First-principles data

HSEsol gives MgAl<sub>3</sub>GeN<sub>5</sub> [Cmc2<sub>1</sub>, orthorhombic] a calculated minimum vertical gap between the valence and conduction bands of 4.09 eV, a calculated band gap with SOC of 4.09 eV, a density of 3.84 g/cc and an energy above the convex hull of competing phases of 34 meV/atom.
r²SCAN+U gives KNi<sub>3</sub>SbO<sub>6</sub> [C2/m, monoclinic] a calculated minimum vertical gap between the valence and conduction bands of 2.75 eV.
DFT (r2SCAN) predicts that HfAgAsO [P4/nmm, tetragonal] has a calculated minimum vertical gap between the valence and conduction bands of 1.33 eV.
hybrid DFT (HSE06) gives SrCa<sub>2</sub>N<sub>2</sub> [C2/m, monoclinic] a calculated minimum vertical gap between the valence and conduction bands of 1.09 eV.
hybrid DFT (HSE06) predicts that Mg<sub>2</sub>GaSbO<sub>6</sub> [R3, rhombohedral] has a calculated minimum vertical gap between the valence and conduction bands of 4.66 eV and a calculated band gap with SOC of 4.52 eV.
hybrid DFT (HSE06) predicts that Gd<sub>3</sub>SiO<sub>5</sub>N [Cmc2<sub>1</sub>, orthorhombic] has a calculated minimum vertical gap between the valence and conduction bands of 4.62 eV and a calculated band gap with SOC of 4.59 eV.
Experimentally, ZnTe0.5Se0.5 (alloy, F-43m) has a band gap of 2.3 eV. hybrid DFT (HSE06) gives ordered ZnTe<sub>0.5</sub>Se<sub>0.5</sub> [R3m, rhombohedral] a calculated minimum vertical gap between the valence and conduction bands of 1.55 eV and a calculated band gap with SOC of 1.26 eV.
HSEsol predicts that Mg<sub>4</sub>Cd<sub>4</sub>Zn<sub>7</sub>GeSe<sub>16</sub> [P1, triclinic] has a calculated minimum vertical gap between the valence and conduction bands of 1.95 eV, a calculated band gap with SOC of 1.25 eV, a density of 4.88 g/cc and an energy above the convex hull of competing phases of 55 meV/atom.
hybrid DFT (HSE06) predicts that PbTiSiO<sub>5</sub> [C2/c, monoclinic] has a calculated minimum vertical gap between the valence and conduction bands of 3.31 eV, a calculated band gap with SOC of 3.22 eV, a density of 6.08 g/cc and an energy above the convex hull of competing phases of 34 meV/atom.
hybrid DFT (HSE06) gives Ag<sub>2</sub>Si<sub>3</sub>O<sub>7</sub> [Cmc2<sub>1</sub>, orthorhombic] a calculated minimum vertical gap between the valence and conduction bands of 3.38 eV and a calculated band gap with SOC of 3.04 eV.
hybrid DFT (HSE06) predicts that La3Bi5O8I4Cl4 [P4mm] has a calculated minimum vertical gap between the valence and conduction bands of 2.65 eV.
When Ba2YTaO6 (Fm-3m) is measured, the band gap is 4.6 eV (powder, diffuse reflectance). hybrid DFT (HSE06) predicts that double perovskite Ba<sub>2</sub>YTaO<sub>6</sub> [Fm-3m, cubic] has a calculated minimum vertical gap between the valence and conduction bands of 4.98 eV.
hybrid DFT (HSE06) predicts that Cd4BeS5 [I-4] has a calculated minimum vertical gap between the valence and conduction bands of 2.64 eV and a calculated band gap with SOC of 2.61 eV.
DFT (r2SCAN) gives AlP<sub>2</sub>O<sub>6</sub>NH<sub>3</sub>F [P3, trigonal] a calculated minimum vertical gap between the valence and conduction bands of 6.30 eV.
As measured, CdS (P63mc) has a band gap of 2.42 eV. hybrid DFT (HSE06) predicts that B1 CdS has a calculated minimum vertical gap between the valence and conduction bands of 2.88 eV.
hybrid DFT (HSE06) predicts that LaY<sub>7</sub>O<sub>12</sub> [C2/c, monoclinic] has a calculated minimum vertical gap between the valence and conduction bands of 5.64 eV, a density of 5.20 g/cc and an energy above the convex hull of competing phases of 13 meV/atom.